Simulation summary

ScIn3S6 (R3) / the study of doping limits (r2SCAN, against HSE06's band edges) / n-type doping limit below the conduction band minimum -0.17 eV / E_pin(p-type) − E_VBM 0.79 eV / lower of the two doping limits, each measured into the gap from its band edge -0.17 eV
α-LiGaO2 (#166) / HSE06+D3 / calculated smallest direct band-gap energy E_g,dir 6.46 eV / calculated electronic band gap E_g with SOC included 6.24 eV / density ρ 5.33 g/cm3 / decomposition energy ΔE_d (compound minus competing phases) 11 meV atom⁻¹; vs measured: LiGaO2 (Pna21): band gap 5.6 eV (powder, optical band gap); LiGaO2 (orthorhombic, Pna21): band gap 5.6 eV; LiGaO2 (orthorhombic, class 2mm, Pna21): density 4.19 g/cm³